Computed values

| Formula | Symmetry | Case | Functional | Remark | Result | expt. |
|---|---|---|---|---|---|---|
| C4H10Se | P1 | under biaxial strain of +0.5% in the (010) plane | r2SCAN+D3(BJ) | - | computed smallest direct gap 3.970 eV | - |
| SiSe2 | I-42d | - | DFT-LDA | - | computed smallest direct gap 2.063 eV | - |
| MgCd2Te3 | C2 | +3% shear strain between [100] and [010] | HISS+SOC | - | computed smallest direct gap 1.784 eV; hole mass (harmonic mean over directions) 0.381 m_e | - |
| Mg2Zn2SSe3 | R3m | same cell size and shape as Cd2Zn2SSe3 | HSE06 hybrid DFT | - | computed smallest direct gap 2.549 eV | - |
| Nb2Ru3Sn2 | R3m | +1.5% shear strain between [1-100] and [11-20] | LAK | - | computed smallest direct gap 1.083 eV | - |
| Ba2GaO3Br | P4/nmm | under 6 GPa | revPBE0 | - | computed smallest direct gap 4.548 eV | - |
| Ga3AlAs3Sb | R3m | - | HSE06 hybrid DFT | - | computed smallest direct gap 0.683 eV | - |
| LiCdI3 | C2/m | +1.6% [100] uniaxial strain | HSE06+D3 | - | computed smallest direct gap 3.649 eV | - |
| KYHfTiO6 | F-43m | under 4 GPa | GW (G0W0 from HSE06) | - | computed smallest direct gap 4.366 eV | - |
| As4SO7 | P-1 | under 1.5 GPa | HSE06+D3(BJ) | - | computed smallest direct gap 4.069 eV | - |
| cubic perovskite SrSiO3 | - | - | TASK | - | computed smallest direct gap 5.959 eV | - |
| ZnK2CdF6 | P4/mmm | under 3 GPa | vdW-DF-cx | - | computed smallest direct gap 5.195 eV | - |
| β-cristobalite SiO2 | Fd-3m | - | HSE06@PBE | - | computed smallest direct gap 7.181 eV | SiO2 (P42/mnm): optical gap 8.75 eV (single crystal, 290 K, optical absorption threshold) |
| Na3AlF6 | I4/mmm | at 10 GPa | HSE06 hybrid DFT | - | computed smallest direct gap 7.831 eV | - |
| Hg3S2Se | P63mc | at 2 GPa | HSE06 hybrid DFT | - | computed smallest direct gap 0.165 eV | - |
| CrNiF6 | R-3 | -3% (0001) biaxial strain, out-of-plane dimension fixed | r2SCAN+rVV10 | - | computed smallest direct gap 0.473 eV | - |
| Pb4STe3 | R-3m | -1.5% biaxial strain in the (0001) plane | GGA-PBEsol | - | computed smallest direct gap 0.353 eV | - |
| C4H9N | P21/c | applied [100]–[010] shear of +6.75% | CAM-B3LYP | doubtful: the cell may not be fully relaxed | computed smallest direct gap 8.666 eV | - |
| Cs2Te3 | Cmc21 | uniaxial [100] strain of +2%, laterally clamped | r2SCAN meta-GGA | - | computed smallest direct gap 0.874 eV | - |
| Y3TaO7 | Cmcm | - | DFT-LDA | - | computed smallest direct gap 3.520 eV | - |
| GaAl2N3 | Imm2 | - | B3LYP | - | computed smallest direct gap 5.110 eV; median energy of the optical transitions 10.35 eV | GaAl2N3 (alloy, P63mc): band gap 4.87 eV (film, optical transmittance and reflectance) |
| Ba2CuAgSb2 | P-6m2 | - | HSE06 hybrid DFT | - | computed smallest direct gap 0.955 eV | - |
| KBaSb | F-43m | - | HSE06 hybrid DFT | - | computed smallest direct gap 1.958 eV; shear modulus (Hill average) 10.39 GPa; Young's modulus (Hill average) 26.63 GPa; elastic constant C11 37.18 GPa; elastic constant C12 11.91 GPa; elastic constant C44 9.11 GPa | - |
| NaIn4I5 | R-3m | under biaxial strain of +3.6% in the (0001) plane | r2SCAN+rVV10 | - | computed smallest direct gap 1.517 eV | - |
| AgNCO | P21/m | under 4.5 GPa | HSE06+D3 | - | computed smallest direct gap 4.647 eV | - |
| RbMgCuTe2 | I-4m2 | uniaxial [110] strain of +3%, laterally clamped | HSE06 hybrid DFT | - | computed smallest direct gap 2.535 eV; energy relative to the unstrained cell 2.668 meV/atom; uniaxial stress, positive in tension 1.002 GPa | - |
| LiAlO2 | P63/mmc | - | M05-2X | - | computed smallest direct gap 8.611 eV | - |
| Li2NbVS4 | P-6m2 | - | GGA-PBEsol | - | computed smallest direct gap 0.624 eV | - |
| alpha-rhombohedral B | - | under biaxial strain of +2.4% in the (11-20) plane | HSE06 hybrid DFT | - | computed smallest direct gap 2.511 eV; hole mass (harmonic mean over directions) 0.282 m_e; energy relative to the unstrained cell 14.20 meV/atom; mean in-plane stress, positive in tension 12.94 GPa | B (amorphous): smallest direct gap 1.38 eV (film, from spectral dependence of imaginary permittivity, optical constants); unstrained B (β-rhombohedral, R-3m): hole mass 1.8 m_e |
| Na2NiO2 | Immm | - | r2SCAN meta-GGA | - | computed smallest direct gap 1.681 eV | - |
| RuO4 | C2/c | under 1.5 GPa | HSE06+D3 | - | computed smallest direct gap 3.806 eV | - |
| SnZn5S3TeSe2 | Cm | - | HSE06 hybrid DFT | - | computed smallest direct gap 1.841 eV | - |